Simulation summary

r2SCAN run on scheelite-type hafnium silicate finished: G-modulus = 123 GPa, Young's modulus of elasticity = 319 GPa; vs experiment: HfSiO4 (I41/amd): Young's modulus = 297 GPa (powder, nanoindentation)
r²SCAN+rVV10 run on Sr4SnTe5 [C2/m] finished: G-modulus = 23 GPa, Young's modulus of elasticity = 58 GPa
r2SCAN run on BaMgAsH [P4/nmm] finished: G-modulus = 27 GPa, Young's modulus of elasticity = 66 GPa
LDA run on Zr4N3Cl2 [P-3m1] finished: G-modulus = 35 GPa, Young's modulus of elasticity = 92 GPa
r2SCAN run on Ti2NbB6 [P6/mmm] finished: G-modulus = 253 GPa, Young's modulus of elasticity = 581 GPa
r²SCAN+D4 run on ZrO(SeO3) [P2_1/m] finished: G-modulus = 45 GPa, Young's modulus of elasticity = 118 GPa
r²SCAN+U run on copper aluminum oxide (CuAlO2) [I-4m2] finished: G-modulus = 30 GPa, Young's modulus of elasticity = 83 GPa
r2SCAN run on TiCrTc2 [Fm-3m] finished: G-modulus = 122 GPa, Young's modulus of elasticity = 316 GPa
r2SCAN run on Sr2IrIn2As3 [P-6m2] finished: G-modulus = 32 GPa, Young's modulus of elasticity = 82 GPa
r²SCAN+rVV10 run on Ga4GeS4 [I-4] finished: G-modulus = 32 GPa, Young's modulus of elasticity = 78 GPa
r²SCAN+rVV10 run on Ga4As4H4IBr3 [Pm] finished: G-modulus = 16 GPa, Young's modulus of elasticity = 40 GPa
r2SCAN run on TaWNi2B2 [Pmn2_1] finished: G-modulus = 185 GPa, Young's modulus of elasticity = 464 GPa
r2SCAN run on calcium fluoroberyllate (CaBeF4) [I4_1/a] finished: G-modulus = 46 GPa, Young's modulus of elasticity = 118 GPa
r²SCAN+rVV10 run on K2BaTe [I4/mmm] finished: G-modulus = 6 GPa, Young's modulus of elasticity = 14 GPa
r2SCAN run on Mn4Fe8GeSi3 [R-3m] finished: G-modulus = 130 GPa, Young's modulus of elasticity = 324 GPa
r2SCAN run on Sr2LaO3 [Immm] finished: G-modulus = 60 GPa, Young's modulus of elasticity = 152 GPa
r2SCAN run on Pd6SiSb2 [P-62m] finished: G-modulus = 29 GPa, Young's modulus of elasticity = 81 GPa
r2SCAN run on Ni6Pd [R-3] finished: G-modulus = 91 GPa, Young's modulus of elasticity = 239 GPa
r2SCAN run on Hf3V4N8 [P6_3/mmc] finished: G-modulus = 189 GPa, Young's modulus of elasticity = 460 GPa
r²SCAN+U run on Bi2CrRhO6 [R3] finished: G-modulus = 64 GPa, Young's modulus of elasticity = 168 GPa
r2SCAN run on NiTh2Te6 [Pm] finished: G-modulus = 26 GPa, Young's modulus of elasticity = 67 GPa
r2SCAN run on ordered inverse spinel magnesium orthostannate [P4_122] finished: G-modulus = 75 GPa, Young's modulus of elasticity = 193 GPa
r2SCAN run on Mg2IrTcO6 [R3] finished: G-modulus = 87 GPa, Young's modulus of elasticity = 228 GPa
r²SCAN+rVV10 run on Li2CaGe2Te4 [R-3m] finished: G-modulus = 26 GPa, Young's modulus of elasticity = 64 GPa